First-principles data

TM gives a Pb dopant on an In site in Fr₂AgInCl₆ (No. 225) (site fraction 1/4) (remark: doubtful) a M_tot per cell of 0.250 μB and a largest atomic spin magnetic moment of 0.029 μB.
DFT-PBEsol predicts that an I dopant on a S site in In₅Te₂Se₂S (No. 160) (site fraction 1/4) has a D(E) averaged from about 0.4 eV below to about 0.4 eV above EF of 0.419 states/eV per atom.
r²SCAN+rVV10 gives a RhCo₂Pt(100) slab (No. 119) (slab thickness = 5.5 Å) a work function of 4.89 eV.
HSE06+D3(BJ) predicts that a Sn dopant on an In site (4-fold site) in In₂Te₃ (No. 1) (site fraction 1/14) has a ΔE_sub of 0.53 eV.
rMS-RPBEl gives the (100) surface of GeSiC2 (Ama2) (5.3 Å film) (remark: doubtful: it includes the strain energy of another functional's geometry) a surface energy γ of 0.36 J m⁻².
DFT (LDA) predicts that Cu₅As₂O₁₀ (No. 2) has a calculated energy gap between occupied and unoccupied states of 0.000 eV.
r²SCAN+D3(BJ) predicts that RbLi₂AcSb₂ (No. 12) has a calculated electronic band gap of 1.13 eV.
DFT-r2SCAN gives a neutral Ga-on-As antisite (site 1 of 2) in Ga4As3Sb (I-42m) (40-atom cell) a calculated maximum bandgap in the neighbourhood of the Fermi energy of 0.427 eV and a calculated energy gap between occupied and unoccupied states of 0.000 eV. As measured, GaAs0.75Sb0.25 (alloy, F-43m) has a band gap of 1.08 eV (film, 300 K, photoemission).
GW (G0W0@r²SCAN) predicts that a 2D sheet of HgTeSe₂ (No. 12) (3 ML) has a calculated lowest direct bandgap of 1.504 eV.
r²SCAN+rVV10 gives a P dopant on a Te site (3-fold site) in GeBi₂Te₄ (No. 166) (site fraction 1/16) a ΔE_sub of 1.24 eV.
DFT-PBEsol gives MgAuSb (No. 216) a D(E) averaged from about 0.2 eV below to about 0.2 eV above EF of 0.183 states/eV per atom and an average Fermi velocity of 7.061 10⁵ m/s.
DFT-r2SCAN predicts that a Ba₂GaSn₆(110) slab (No. 225) (slab thickness = 10.8 Å) has a mean distance to the closest neighbouring atom of 3.114 Å and a shortest interatomic distance d_min of 2.926 Å.
EAM (force field) predicts that Co₆PdNi (No. 156) (remark: without LO-TO splitting) has a highest phonon wavenumber at q = 0 (without LO–TO splitting) of 313 cm-1.
DFT-r2SCAN predicts that a Si dopant on a Ga site (next to 6 Mg and 3 Sc) in MgScGa (No. 157) (site fraction 1/9) has an a of 7.015 Å, a unit-cell parameter c of 4.188 Å, an average bond length at the dopant site (9 nearest neighbors) of 2.794 Å and a relative change in mean atomic volume of -0.280 %.
DFT-r2SCAN predicts that a (311) slab of blue gold (AuIn₂) (slab thickness = 11.8 Å) has a D(E) averaged from about 0.2 eV below to about 0.2 eV above EF of 0.439 states/eV per atom.
SevenNet-0 (machine-learned potential) predicts that Be₂Ge₂PAs₃ (No. 5) has a ΔHf of -0.24 eV per atom.
DFT-HSE06 predicts that neutral H at an interstitial site in Zr₇Te (No. 225) (supercell of 32 atoms) has a D(E) averaged from about 0.4 eV below to about 0.4 eV above EF of 0.910 states/eV per atom.
DFT-r2SCAN gives a Ti₄O₅(001) slab (No. 87) (slab thickness = 4.1 Å) a mean distance to the closest neighbouring atom of 2.040 Å, a separation of the film's two opposite outermost atomic planes of 2.483 Å and a shortest interatomic distance d_min of 2.029 Å.
DFT-r2SCAN predicts that Rb₂InBiBr₅Cl (No. 1) has a volume per atom of 39.1 A^3/atom.
r²SCAN+SOC gives Zr substituting for Ta in TaWMo4Al2 (R-3m) (1 in 4) a ΔE_sub of 0.63 eV.
DFT-PBEsol predicts that La₂Pd₆Sn (No. 164) has a ΔHf of -0.75 eV per atom.
DFT-PBEsol predicts that CuInS₂ (No. 33) has a ΔHf of -0.51 eV per atom. In the lab, CuInS2 (I-42d) shows a formation enthalpy of -222 kJ/mol, or -0.574 eV per atom (give or take 0.034, from 902 to 1,110 K, by Knudsen-cell mass spectrometry).
optB88-vdW predicts that a neutral Sn self-interstitial in Sn₃Sb₄ (No. 215) (supercell size: 28 atoms, chemical potential limit: Sb-rich) has an E_form of 1.26 eV.
PET-OMat-S (machine-learned potential) gives Ru₅Ir (No. 189) (remark: without LO-TO splitting) a highest phonon wavenumber at q = 0 (without LO–TO splitting) of 256 cm-1.
DFT-HSE06 gives a CsZnInP₂(110) slab (No. 12) (slab thickness = 11.9 Å) a mean distance to the closest neighbouring atom of 2.655 Å, a separation of the film's two opposite outermost atomic planes of 11.69 Å and a shortest interatomic distance d_min of 2.274 Å.
DFT-PBEsol predicts that Zr₁₅SnNb₄C₈N₁₂ (No. 8) has an a of 11.22 Å, a lattice parameter b of 6.474 Å and a unit-cell parameter c of 13.69 Å.
DFT-r2SCAN gives a Ti₂TaNbC₃(11-20) slab (No. 160) (slab thickness = 6.2 Å) a surface energy γ of 3.34 J m⁻².
HSE03 gives a 4H hexagonal Ag(11-20) slab (slab thickness = 7.2 Å) a calculated electronic band gap of 0.00 eV. Measurements on bulk Ag (Fm-3m) find a band gap of 0 eV (a metal, no gap).
r²SCAN+rVV10 predicts that a Mn₃ReO₆(010) slab (No. 14) (slab thickness = 7.8 Å) (remark: not the ground state; doubtful: the result may have an error that comes from the set-up or the analysis) has a largest atomic spin magnetic moment of 4.220 μB.
DFT-HSE06 gives MnPtS₂O₈ (No. 12) (remark: doubtful) a directional harmonic mean hole mass ⟨1/mh*⟩⁻¹ of 2.347 mₑ.
TM gives a Pt₂Cu(001) slab (No. 63) (slab thickness = 9.7 Å) a calculated electronic band gap of 0.00 eV.
DFT-r2SCAN predicts that a HfTi₃Bi₂P₂(11-20) slab (No. 156) (slab thickness = 7.3 Å) has a mean distance to the closest neighbouring atom of 2.507 Å, a separation of the film's two opposite outermost atomic planes of 6.309 Å and a shortest interatomic distance d_min of 2.361 Å.